Calculated properties

compound  space group  case  method  remark  highest-frequency Γ mode without LO–TO splitting [1/cm]  measured
SnTi<sub>2</sub>V  P4/mmm  -  PET-OMat-S (machine-learned potential)  without LO-TO splitting  262  -
AsGa<sub>3</sub>InPSb<sub>2</sub>  Pmm2  -3% [001] uniaxial strain  DFT (LDA)  without LO-TO splitting  317  -
SnV<sub>2</sub>  I4/mmm  ε<sub>biax</sub> = +1% in the (100) plane  GAM  without LO-TO splitting  300  -
Al<sub>2</sub>Ga<sub>3</sub>InP<sub>6</sub>  Cm  -  DFT-r2SCAN  without LO-TO splitting  445  -
Cd<sub>2</sub>Hg<sub>2</sub>S<sub>5</sub>Zn  I-4m2  ε<sub>biax</sub> = -1.5% in the (001) plane  PET-OMat-S (machine-learned potential)  without LO-TO splitting  284  -
In2Al4P3As3  P3m1  -2% biaxial strain in the (0001) plane  DFT-HSE06  without LO-TO splitting  471  -
A15 Cr<sub>3</sub>Pt  -  -  optB86b-vdW  without LO-TO splitting  251  -
Ca<sub>2</sub>S<sub>3</sub>Sc  P-3m1  same cell size and shape as Ca<sub>2</sub>YS<sub>3</sub>  PET-OMat-S (machine-learned potential)  without LO-TO splitting  282  -
AlBN<sub>2</sub>  Pmn2<sub>1</sub>  P = 12 GPa  DFT-PBEsol  without LO-TO splitting  1036  -
NiAs-type IrSn  -  P = 1.5 GPa  DFT-r2SCAN  without LO-TO splitting  176  -
BaAu2Sn2  I4/mmm  -  DFT-PBEsol  without LO-TO splitting  142  -
C<sub>3</sub>Sc<sub>2</sub>Zr<sub>4</sub>  C2/m  -  PET-MAD-S 1.6 (machine-learned potential)  without LO-TO splitting  546  -
InFeB2O6  R-3  -1% uniaxial strain along [11-20]  DFT-PBEsol  not the ground state; without LO-TO splitting  1218  -
germania  I-4m2  -  DFT-r2SCAN  without LO-TO splitting  957  GeO2 (rutile-type, P42/mnm): highest zone-centre phonon = 873 cm⁻¹ (300 K, micro-Raman spectroscopy)
HfInPt<sub>2</sub>  P4/mmm  -  DFT-HSE06  without LO-TO splitting  163  -
carbon dioxide  C2/c  -  PET-OMAD-S+D3(BJ) (machine-learned potential)  without LO-TO splitting  2381  CO2 (alpha-CO2 (cubic), Pa-3): highest zone-centre phonon = 2344 cm⁻¹ (film, 65 K, infrared transmission spectroscopy)
Al<sub>3</sub>Cu<sub>4</sub>GaGe<sub>4</sub>  I4mm  -  DFT-PBEsol  without LO-TO splitting  317  -
At<sub>4</sub>AuIn  I-4  -  PET-MAD-S 1.6 (machine-learned potential)  without LO-TO splitting  155  -
AgTi  Pmma  -  DFT-PBEsol  without LO-TO splitting  232  -
AlNi2  I4/mmm  -  DFT-PBEsol  without LO-TO splitting  332  -
Cd<sub>4</sub>S<sub>3</sub>Se  I4/mmm  -  DFT-HSE06  without LO-TO splitting  245  -
LaY2TiO  P4/mmm  -  DFT-PBEsol  without LO-TO splitting  388  -
F<sub>6</sub>NO<sub>2</sub>P  C2/m  P = 2 GPa  r2SCAN+D3(BJ)  without LO-TO splitting  2447  -
HgMg<sub>3</sub>Te<sub>4</sub>  P-43m  -1.5% [001] uniaxial strain  DFT-PBEsol  without LO-TO splitting  266  -